## SnPtLa (space group I41md)
r2SCAN results
magnetization M: 0.00 μB/atom

## InBi3O5Te (space group Pc)
HSE06 results
calculated band gap E_g: 0.59 eV

## Co4ThB (space group P6/mmm)
r2SCAN results
remark: the magnetic order is undecided
highest magnetic moment on any atom: 1.80 Bohr magnetons
magnetization: 0.52 T
unsigned degree of spin polarisation at E_F: 55 %
magnetic energy difference ΔE = E_other − E_FM (lowest-energy other order): 4 meV per magnetic atom

## Mo3S4 (space group P-1)
r2SCAN results
magnetization M: 0.00 μB/atom

## RhFeAs (space group Pnma)
PBE results
formation enthalpy: -0.22 eV atom⁻¹

## SnGeTe2 (space group R3m)
r²SCAN+rVV10 results
calculated density: 6.27 g/cm³
cohesive energy (E_coh): 3.28 eV atom⁻¹

## FeMgLiF6 (space group Cmm2), element: Li
r²SCAN+U results
average binding energy of the Li atoms: 6.90 eV atom⁻¹
mean deinsertion voltage from the starting composition to the Li-free host: 6.90 V
ΔV/V_0 on Li insertion (V_0 = volume of the Li-free host): -0.9 %
ΔE vs. competing phases (all Li extracted): 82 meV/atom
voltage averaged over the extraction of all lithium: 6.90 V

## BeAg5F4 (space group P4/n)
r2SCAN results
calculated density: 6.94 g/cm³
energy relative to competing phases: 98 meV/atom
cohesive energy (E_coh): 3.63 eV atom⁻¹
total DOS at the Fermi energy: 0.08 per eV per atom

## RhBa3I3 (space group I4132)
r2SCAN results
formation enthalpy: -1.42 eV atom⁻¹

## CsNiCl3 (caesium nickel chloride) (space group P63/mmc)
HSE06 results
calculated band gap E_g: 4.53 eV
measured: optical gap = 3.51 eV (powder, diffuse reflectance)

## NbCoP (space group Pnma)
r2SCAN results
magnetization M: 0.25 μB/atom

## FeClF2 (space group Cc)
r²SCAN+U results
highest magnetic moment on any atom: 3.97 Bohr magnetons
magnetization: 0.00 T
magnetic energy difference ΔE = E_other − E_FM (lowest-energy other order): -125.1 meV per magnetic atom

## CrB-type strontium monogermanide
PBE results
magnetization M: 0.00 μB/atom

## WCa2PN5 (space group P2)
G0W0 with the Bethe-Salpeter equation (from r²SCAN) results
remark: estimated for the indirect exciton, with the direct one at 3.14 eV
calculated optical gap E_opt from G_0W_0 plus the Bethe-Salpeter equation: 2.91 eV

## Li2MgSiO4 (lithium magnesium orthosilicate) (space group Pc)
PBE results
mean atomic volume: 10.6 Å³ per atom
measured: Li2MgSiO4 (P21/c): volume = 10.51 Å³/atom (diffraction)

## HgCsF3 (space group P63/mmc), spin-restricted
r2SCAN results
rigidity modulus: 8 GPa
Young's modulus: 22 GPa

## KAlH2 (space group Cmcm)
HSE06 results
formation enthalpy: -0.22 eV atom⁻¹

## MnSb2F12 (space group P-1)
PBE results
formation enthalpy: -2.27 eV atom⁻¹

## SrTa2O6 (strontium metatantalate) (space group P-3)
PBE results
magnetization M: 0.00 μB/atom

## CuAu-ordered AISe (space group P-4m2)
r²SCAN+rVV10 results
mean atomic volume: 27.5 Å³ per atom
measured: AgInSe2 (I-42d): volume = 27.00 Å³/atom (diffraction)

## A15 W3Si
r2SCAN results
mean atomic volume: 14.8 Å³ per atom

## Sn2Nb3Ta3 (space group R-3)
PBE results
Young's modulus: 57 GPa

## AgAuC2N2 (space group Immm)
r2SCAN results
magnetization M: 0.00 μB/atom

## Pt2ThSi (space group Pnma)
r2SCAN results
formation enthalpy: -1.15 eV atom⁻¹

## AgTlTe (space group P4/nmm)
r2SCAN results
calculated density: 8.19 g/cm³
energy relative to competing phases: 8 meV/atom
cohesive energy (E_coh): 2.66 eV atom⁻¹

## CoNa6O4 (space group P63mc)
r2SCAN results
highest magnetic moment on any atom: 2.33 Bohr magnetons
magnetization: 0.00 T
magnetic energy difference ΔE = E_other − E_FM (lowest-energy other order): -2 meV per magnetic atom

## BaAu2P4 (space group Fddd)
r2SCAN results
calculated band gap E_g: 0.46 eV

## Al4NiSc3Si (space group P-6)
r2SCAN results
formation enthalpy: -0.68 eV atom⁻¹

## Be2CoB2 (space group Immm)
r2SCAN results
mean atomic volume: 7.4 Å³ per atom

## VLi3S4 (space group P-43m)
r2SCAN results
magnetization M: 0.00 μB/atom

## ZnBa2P2 (space group Ibam)
PBE results
mean atomic volume: 28.8 Å³ per atom

## Sn3Fe5 (space group Cmcm)
r2SCAN results
magnetization M: 1.53 μB/atom